## CsRbThPbS4 in P2/m
r2SCAN+SOC results
formation energy from the elements: -1.63 eV atom⁻¹

## rhombohedral Au5 In1 in R32
PET-MAD-S 1.6 (machine-learned potential) results
formation energy from the elements: -0.08 eV atom⁻¹

## orthorhombic Nb1 Ta1 V1 in Imma
vdW-DF3-opt2 results
formation energy from the elements: 0.07 eV atom⁻¹

## monoclinic Ag1 Bi1 Li1 Lu1 Te4 in P2/m
DFT (PBEsol) results
formation energy from the elements: -0.66 eV atom⁻¹

## delta′-Ti₂N
DFT-LDA results
remark: doubtful: it includes the strain energy of another functional's geometry
formation energy from the elements: -1.61 eV atom⁻¹
experiment: Ti2N (P42/mnm): formation enthalpy -397.4 kJ/mol (handbook value quoted as experimental)

## monoclinic ordered Mg₀.₂₅Cd₀.₅Hg₀.₂₅S₀.₂₅Se₀.₇₅ in Pm
LDA+SOC results
remark: doubtful: it includes the strain energy of another functional's geometry
formation energy from the elements: -0.64 eV atom⁻¹

## monoclinic Ba1 O6 Sr2 W1 in C2/m
DFT (PBEsol) results
formation energy from the elements: -2.73 eV atom⁻¹

## AuInTe4 in C2/m
SevenNet-0 (machine-learned potential) results
formation energy from the elements: -0.18 eV atom⁻¹

## Na3BiS4 in I-42m
r2SCAN+SOC results
formation energy from the elements: -0.74 eV atom⁻¹

## rhombohedral Be1 Mg3 S4 in R3̄m
DFT-LDA results
remark: doubtful: it includes the strain energy of another functional's geometry
formation energy from the elements: -1.33 eV atom⁻¹

## monoclinic Al1 La1 O8 Ta2 in P2/m
HSE06 hybrid DFT results
formation energy from the elements: -3.04 eV atom⁻¹

## tetragonal Ga1 Li1 S2 in I4̄2d
r2SCAN+SOC results
formation energy from the elements: -1.21 eV atom⁻¹

## tetragonal Ga1 Ge2 Sb1 in I4̄2d
HSE06 hybrid DFT results
remark: doubtful: it includes the strain energy of another functional's geometry
formation energy from the elements: -0.01 eV atom⁻¹

## tetragonal Cu2 Pd1 Ti3 in P4/mmm
DFT-LDA results
remark: doubtful: it includes the strain energy of another functional's geometry
formation energy from the elements: -0.20 eV atom⁻¹

## NaBrF2 in P63/mmc
RPA@r2SCAN results
formation energy from the elements: -1.82 eV atom⁻¹

## rhombohedral Cs1 K1 Li1 Sb1 in R3m
HSE06 hybrid DFT results
formation energy from the elements: -0.48 eV atom⁻¹

## monoclinic Co1 Pt3 in C2/m
r2SCAN meta-GGA results
formation energy from the elements: -0.09 eV atom⁻¹

## AlCo2Ga in Fm-3m
TPSS results
formation energy from the elements: -0.49 eV atom⁻¹

## hexagonal Ge1 Ti1 V1 in P6̄2m
TPSS results
remark: doubtful: it includes the strain energy of another functional's geometry
formation energy from the elements: -0.53 eV atom⁻¹

## rhombohedral Cl6 In2 Na1 Sc1 in R3
optB88-vdW results
remark: doubtful
formation energy from the elements: -2.04 eV atom⁻¹

## hexagonal As1 Ba1 Ni1 in P6̄m2
DFT (PBEsol) results
formation energy from the elements: -0.73 eV atom⁻¹

## trigonal As1 Cs1 Ge1 in P3m1
DFT (PBEsol) results
formation energy from the elements: -0.28 eV atom⁻¹

## rhombohedral Cd1 Sb1 Te1 Tl1 in R3m
DFT-LDA results
formation energy from the elements: -0.09 eV atom⁻¹

## hexagonal Mo2 S8 Sn1 W1 in P6̄m2
rVV10 results
formation energy from the elements: -0.68 eV atom⁻¹

## tetragonal Hf1 Pd2 Pt1 in P4/mmm
vdW-DF2 results
formation energy from the elements: -0.89 eV atom⁻¹

## hexagonal As1 Li1 Sr1 in P6̄m2
SevenNet-l3i5 (machine-learned potential) results
formation energy from the elements: -0.97 eV atom⁻¹

## cubic Br1 F3 Na4 in Pm3̄m
MS2 results
remark: doubtful: it includes the strain energy of another functional's geometry
formation energy from the elements: -2.21 eV atom⁻¹

## monoclinic Ga1 In2 Mg2 Ru1 in C2/m
DFT-LDA results
remark: doubtful: it includes the strain energy of another functional's geometry
formation energy from the elements: -0.10 eV atom⁻¹

## tetragonal ordered ZrTaSe₀.₇₅S₀.₂₅ in I4mm
vdW-DF3-opt2 results
formation energy from the elements: -0.91 eV atom⁻¹

## MoRhNi in P63/mmc
HSE06 hybrid DFT results
remark: doubtful
formation energy from the elements: 0.11 eV atom⁻¹

## tetragonal Ga2 Ge1 Te1 in I4̄2d
BEEF-vdW results
formation energy from the elements: -0.21 eV atom⁻¹

## orthorhombic Ca2 O4 Sn1 in Pbam
MACE-MPA-0 (machine-learned potential) results
formation energy from the elements: -2.64 eV atom⁻¹